Compound; Symmetry; System; Functional; Remark; Result; experimental value
CoZn5O6; P3m1; -1% biaxial strain in the (0001) plane; DFT-PBE; doubtful; "density of states within about 0.4 eV of the Fermi level 0.108 states/eV per atom; spin polarisation near the Fermi level -77.75 %"; -
tetragonal barium titanate; -; -; GW (G₀W₀@PBE); -; calculated smallest direct gap 3.739 eV; smallest direct gap = 3.13 eV (tetragonal, single crystal, 298 K, from k^2 extrapolation, optical absorption edge)
monoclinic ordered Si0.5Ge2.5N4; Cc; -; DFT-r2SCAN; -; volume 12.0 Å³/atom; -
rhombohedral Ag3Co3Sn2; R3m; ferromagnetic; DFT-PBE; -; energy of formation 0.21 eV/atom; -
orthorhombic RuCo5; Amm2; +1.5% (100) biaxial strain; DFT-PBEsol; -; "lattice constant a 3.957 Å; lattice constant b 2.546 Å; lattice constant c 13.15 Å; density 9.916 g/cm³; mean distance to the nearest neighbour 2.455 Å; shortest distance from Co to its first shell of neighbours 2.441 Å"; -
tetragonal ordered Hf0.5Ti0.5N; P4/mmm; -; DFT (LDA); -; volume 10.2 Å³/atom; -
tetragonal RuCoPdSi6; I4mm; -; DFT-PBE; -; "density 5.461 g/cm³; mean distance to the nearest neighbour 2.383 Å; lattice constant a 3.836 Å; lattice constant c 17.97 Å; mean distance from the Pd site to its 8 nearest neighbours 2.522 Å"; -
ScPb2NbO6; Pmm2; +1.6% uniaxial strain along [010], other dimensions held; DFT-PBEsol; -; "energy relative to the unstrained cell 2.095 meV/atom; uniaxial stress, positive in tension 3.449 GPa"; -
orthorhombic YScGaN3; Imm2; -; rSCAN; doubtful: it includes the strain energy of another functional's geometry; energy of formation -1.34 eV/atom; -
tetragonal ordered NaAgSe0.25S0.25Te0.5; I4mm; +1.2% (001) biaxial strain; DFT-r2SCAN; -; volume 23.4 Å³/atom; -
rock-salt vanadium carbide; Fm-3m; -2% (001) biaxial strain; DFT-r2SCAN; -; volume 8.6 Å³/atom; unstrained VC (Fm-3m): volume = 9.14 Å³/atom (diffraction)
monoclinic Zn3P2O8; C2/c; under uniaxial strain of -2.4% in the [001] direction; DFT-PBE; -; "longest distance from P to its first shell of neighbours 1.580 Å; mean transverse strain 0.570 %"; -